Simulation summary

| formula | symmetry | case | method | remark | result | observed |
|---|---|---|---|---|---|---|
| Rb2ZnCl2Br2 | I4/mmm | - | HSE06 | - | average electron effective mass 0.45 m_e | - |
| Na3HF2 | Immm | +0.8% axial strain in the [001] direction | PBEsol | - | lowest zone-centre optic mode frequency (negative when imaginary) 148.6 1/cm; ⟨ε∞⟩ 2.231; n_avg (long-wavelength limit, mean over directions) 1.494 | - |
| MoTeS4 | P2/m | +3% biaxial strain in the (100) plane | LDA | - | magnetization M 0.15 μ_B/atom | - |
| Sc2S2Te | Immm | - | LMBJ | - | average electron effective mass 0.96 m_e | - |
| Li2ZnBr2Cl2 | Cmm2 | - | r2SCAN+D3(BJ) | - | cell volume per atom 24.2 Å³ per atom | - |
| CoPt2Sn | P4/mmm | - | PET-OMat-S (machine-learned potential) | not the ground state | lowest zone-centre optic mode frequency (negative when imaginary) 63.05 1/cm | - |
| Al2BiSbO8 | Immm | - | SevenNet-l3i5 (machine-learned potential) | - | bulk elastic modulus 178 GPa | - |
| L21 TiCu2Al | - | -3% axial strain in the [110] direction | HSE06 | - | calculated band gap Eg 0.00 eV | - |
| TaCu3 | P-6m2 | - | MACE-MPA-0 (machine-learned potential) | - | isotropic shear modulus μ (Hill approximation) 20.02 GPa; Young's modulus (Voigt–Reuss–Hill average) 56.80 GPa; elastic stiffness coefficient c11 147.6 GPa; elastic stiffness coefficient c12 137.0 GPa; elastic stiffness coefficient c13 68.19 GPa; elastic stiffness coefficient c33 202.9 GPa | - |
| Zn2SSe | P-4m2 | 3 GPa | Stillinger-Weber (force field) | - | cell volume per atom 20.6 Å³ per atom | - |
| GaAl5P5As | Cm | -2% biaxial strain in the (001) plane | PET-OMAD-S (machine-learned potential) | - | cell volume per atom 20.2 Å³ per atom | - |
| LaPdAs | I41md | - | SCAN+rVV10 | - | E_f -1.37 eV/atom | - |
| WMoS4 | P-6m2 | - | vdW-DF3-opt2 | - | cell volume per atom 17.8 Å³ per atom | - |
| NbCu3 | Pm-3m | - | HSE06 | - | calculated band gap Eg 0.00 eV | - |
| La6As2Se3S | C2 | on the lattice of La6P2Se3S | HSEsol | - | calculated band gap Eg 0.00 eV | - |
| hcp Ni | P63/mmc | +1.5% shear, axes [1-100] and [11-20] | r2SCAN | - | magnetization M 0.69 μ_B/atom | unstrained Ni (Fm-3m): saturation moment per atom 0.6155 μB |
| RbCsMgBrCl3 | I4mm | under biaxial strain of +1% in the (001) plane | PBEsol+D3(BJ)+SOC | - | lowest zone-centre optic mode frequency (negative when imaginary) 48.03 1/cm | - |
| MgBeGeSiAs4 | I-4 | keeping the MnBeGeSiAs4 lattice | r2SCAN | - | lowest zone-centre optic mode frequency (negative when imaginary) 93.05 1/cm | - |
| W2Al | P-3m1 | - | PBEsol | - | calculated band gap Eg 0.00 eV | - |
| SrCa3Ag6Ga2 | R3m | - | PBEsol | without LO-TO splitting | highest optical phonon frequency at Γ 191 1/cm | - |
| Zr3O | R-3c | - | BEEF-vdW | - | cell volume per atom 18.2 Å³ per atom | volume 17.83 Å³/atom (diffraction) |
| MgNi2Al | P4/mmm | uniaxial strain ∥ [110]: +2.25%, transverse dimensions constant | r2SCAN | - | lowest zone-centre optic mode frequency (negative when imaginary) 163.2 1/cm | - |
| Ga3AlPAs3 | Pmm2 | +1.5% biaxial (001) strain at constant perpendicular cell length | r2SCAN+D4 | - | lowest zone-centre optic mode frequency (negative when imaginary) 78.49 1/cm; ⟨ε∞⟩ 10.28; n_avg (long-wavelength limit, mean over directions) 3.206 | - |
| Al4SbN3 | Cm | - | r2SCAN | - | crystal density 3.795 g/cm³; mean nearest-neighbor separation 1.969 angstrom; a-axis length 11.63 angstrom; b-axis length 3.210 angstrom; lattice parameter c 6.472 angstrom; angle β between the conventional lattice vectors a and c 100.4 deg | - |
| zinc-blende ZnS | F-43m | - | PBEsol | - | cell volume per atom 19.2 Å³ per atom | volume 19.78 Å³/atom (diffraction) |
| NiSiO3 | R-3 | - | DD-RSH-CAM | - | calculated band gap Eg 7.75 eV | - |
| wurtzite GaP | P63mc | under biaxial strain of +3.6% in the (10-10) plane | PBEsol | - | cell volume per atom 21.1 Å³ per atom | unstrained GaP (F-43m): volume 20.24 Å³/atom (diffraction) |
| scheelite CaWO4 | - | -3% axial strain in the [001] direction | HSE06 | - | calculated minimum direct energy gap 5.819 eV; elastic strain energy 4.176 meV atom⁻¹; longitudinal stress in uniaxial tension (+) or compression (−) -3.466 GPa | - |
| In2Al2PSb3 | Pmm2 | - | PBEsol+D3(BJ)+SOC | - | highest Γ-point phonon frequency of the simulation cell 401.8 1/cm | - |
| BaSrBiAsO6 | R3 | - | r2SCAN | without LO-TO splitting | highest optical phonon frequency at Γ 689 1/cm | - |
| MgAg2SiSe4 | I-4 | - | EV93 | - | average electron effective mass 0.20 m_e | - |
| FeSi | Pm-3m | at 9 GPa | r2SCAN | - | elastic stiffness coefficient c44 137.8 GPa; Poisson's ratio (Hill) 0.288; longitudinal wave speed cL in a polycrystal 8.552 km/s; transverse acoustic velocity vT in polycrystalline form 4.668 km/s; Debye temperature from elastic wave velocities 723.2 K | FeSi (ε, P213) at ambient pressure: Debye temperature 494 K (powder, 300 to 850 K, from temperature dependence of Mössbauer absorption area, Mössbauer f-factor) |